Computed values

EAM (force field) run on tetragonal zirconium trialuminide, at 6 GPa finished: volume = 17.2 Å³/atom [experiment: ZrAl3 (I4/mmm) at ambient pressure: volume = 17.28 Å³/atom (diffraction)]
DFT-LDA run on SnSi2GeO8 (space group P-1) (remark: doubtful: it includes the strain energy of another functional's geometry) finished: formation energy = -2.48 eV/atom
r2SCAN meta-GGA run on NbV₃O₈ (niobium vanadium oxide) (space group Cm), spins alternating (010) planes finished: density of states within about 0.4 eV of the Fermi level = 0.233 states/eV per atom, largest spin moment on one atom = 1.207 μB, energy relative to the ferromagnetic start = 1.45 meV per V atom
MACE-MPA-0 (machine-learned potential) run on TaNbCN (space group P6̄) finished: bulk modulus = 271 GPa
HSE06@PBE run on PbO (plumbous oxide), 2D sheet, -1.5% uniaxial strain in its plane, at right angles to a shortest lattice vector finished: theoretical smallest direct gap = 3.538 eV
DFT-LDA run on monoclinic molybdenum(IV) telluride, -1% uniaxial strain along [010] finished: density of states within about 0.4 eV of the Fermi level = 0.358 states/eV per atom
SCAN run on CrRe₂O₉ (chromium rhenium oxide) (space group P4/mmm) finished: density of states within about 0.4 eV of the Fermi level = 0.231 states/eV per atom
GGA-PBEsol run on K₂BaMgP₂O₈ (space group P3̄m1) finished: density = 3.900 g/cm³, mean distance to the nearest neighbour = 1.828 Å, lattice constant a = 5.419 Å, lattice constant c = 7.195 Å, mean distance from the K site to its first shell of neighbours = 2.578 Å
MACE-MPA-0 (machine-learned potential) run on ordered SrZr₀.₅Hf₀.₅O₃ (space group Amm2) (remark: without LO-TO splitting) finished: highest zone-center phonon = 783 cm-1
optB88-vdW run on intermetallic CoNiAl₂ (space group P2₁), at 6 GPa finished: density of states within about 0.2 eV of the Fermi level = 0.725 states/eV per atom
GGA-PBE run on chalcopyrite silver selenogallate finished: bulk modulus = 51 GPa [experiment: bulk modulus = 59.8 GPa (chalcopyrite)]
GGA-PBE run on Ti4PtPd3Si8 (space group Pm) finished: lattice constant a = 6.544 Å, lattice constant b = 3.644 Å, lattice constant c = 10.12 Å, density = 6.526 g/cm³, mean distance to the nearest neighbour = 2.494 Å, β of the conventional cell = 101.1 °
PET-OMAD-S (machine-learned potential) run on Pt₈Bi₂Te (platinum bismuth telluride) (space group P4/mmm) finished: volume = 18.2 Å³/atom
GW (G0W0@PBEsol) run on PbSiC2 (space group P3m1) finished: theoretical smallest direct gap = 0.914 eV
BLYP run on intermetallic CoCu₃ (space group Cmmm), +2% uniaxial strain along [100] finished: density of states within about 0.2 eV of the Fermi level = 0.671 states/eV per atom, mean Fermi velocity = 3.463 10⁵ m/s, spin polarisation near the Fermi level = -51.48 %, largest spin moment on one atom = 1.334 μB
GGA-PBE run on MgZnSe2 (space group P3m1), +1.5% uniaxial strain along [11-20] finished: lowest optical phonon at the zone centre (negative if imaginary) = 53.30 cm⁻¹, mean electronic relative permittivity = 5.883, long-wavelength refractive index (mean over directions) = 2.425
GGA-PBEsol run on zinc-blende InP (space group F-43m) finished: lattice constant a = 5.878 Å, density = 4.768 g/cm³, mean distance to the nearest neighbour = 2.545 Å, shortest distance from P to its first shell of neighbours = 2.545 Å, longest distance from P to its first shell of neighbours = 2.545 Å [experiment: a = 5.87 Å (cubic, single crystal), density = 4.79 g/cm³ (theoretical density)]
GGA-PBE run on intermetallic NiAuSn₈ (space group C222), +3% uniaxial strain along [001] finished: volume = 25.3 Å³/atom
PET-OMat-S (machine-learned potential) run on CuCo₂CrO₄ (copper cobalt chromium oxide) (space group C2/m), +0.5% biaxial strain in the (001) plane finished: volume = 10.6 Å³/atom
optB88-vdW run on TaTi₂VSi₄ (tantalum titanium vanadium silicide) (space group Pmm2), at 12 GPa finished: volume = 13.7 Å³/atom
GGA-PBE run on rorisite (CaFCl) (space group P4/nmm) finished: electron effective mass = 0.71 m_e
r2SCAN+D3(BJ)-ATM+SOC run on Sc₃B₅N₈ (space group P3m1) finished: density of states within about 0.4 eV of the Fermi level = 0.252 states/eV per atom
GGA-PBE run on PbCd₆S₇ (lead cadmium sulfide) (space group R3m) finished: lattice constant a = 4.218 Å, lattice constant c = 74.53 Å, density = 4.797 g/cm³, mean distance to the nearest neighbour = 2.588 Å
SCAN run on Sn₂SO, 2D sheet, +2% biaxial strain in its plane (remark: doubtful) finished: ionization potential = 5.44 eV